According to PET-OMat-S (machine-learned potential), Ca$_{2}$Zn$_{3}$Al (P6$_{3}$/mmc, hexagonal) has a B$_{0}$ of 47 GPa.

At the RS-DDH level, Ga$_{2}$AlN$_{3}$ (Cc, monoclinic) shows a theoretical largest energy gap near the Fermi level of 4.325 eV and a theoretical gap between the highest occupied and lowest unoccupied levels of 4.325 eV. In experiments on Ga2AlN3 (alloy, P63mc), the band gap is 4.09 eV (film, photoluminescence peak).

According to PBEsol+U, K$_{2}$MnGeF$_{6}$ (R$\bar{3}$, rhombohedral) has a magnetic moment per atom of 0.50 μ_B/atom.

At the r²SCAN level, the (11-20) surface of CaZnGe (P63/mmc) (6.4 Å film) shows an average nearest-neighbor distance of 2.633 Å, a distance between the top and bottom atomic planes of the slab of 4.661 Å and a minimum distance between any two atoms of 2.390 Å.

At the r²SCAN+rVV10 level, V$_{\mathrm{Ti}}^{0}$ (site 2 of 4) in WTi$_{8}$CrC$_{10}$ (C2/m, monoclinic) (relative to the pure elements, supercell of 40 atoms) (remark: doubtful: it includes the strain energy of another functional's geometry) shows an E$_{form}$ of 9.30 eV.

At the HSE level, Ba$_{3}$RuPd$_{4}$Au$_{4}$ (P2, monoclinic) shows a volume per atom of 21.5 A^3/atom.

According to HSE, the (100) surface of BaCoSi2 (Pmmn) (3.9 Å film) has a work function of 2.27 eV.

At the HSE level, SrSn5Te6 (C2/m) (remark: doubtful: it includes the strain energy of another functional's geometry) shows a ΔE$_{f}$ of -0.53 eV per atom.

According to GAM, Ge$_{\mathrm{P}}$ (site 2 of 5) in In$_{4}$Ga$_{2}$P$_{5}$As (Cm, monoclinic) (1-in-15 replacement) has a theoretical largest energy gap near the Fermi level of 0.460 eV and a theoretical gap between the highest occupied and lowest unoccupied levels of 0.000 eV.

At the r²SCAN level, a (010)-oriented Ca$_{2}$Ni surface (Pnma, orthorhombic) (5.9 Å thick) shows an average nearest-neighbor distance of 2.649 Å, a distance between the top and bottom atomic planes of the slab of 5.646 Å and a minimum distance between any two atoms of 2.280 Å.

According to GGA-PBEsol, a (110)-oriented RuFeIr$_{4}$ surface (Pmmm, orthorhombic) (8.7 Å thick) has an average nearest-neighbor distance of 2.609 Å, a distance between the top and bottom atomic planes of the slab of 6.462 Å and a minimum distance between any two atoms of 2.581 Å.

According to optB88-vdW, a neutral Sc-on-Ni antisite (site 2 of 2) in ScNi2Zn10 (P-1) (26-atom cell) has a N(E) within ~0.4 eV of E$_{F}$ of 0.406 states/eV per atom.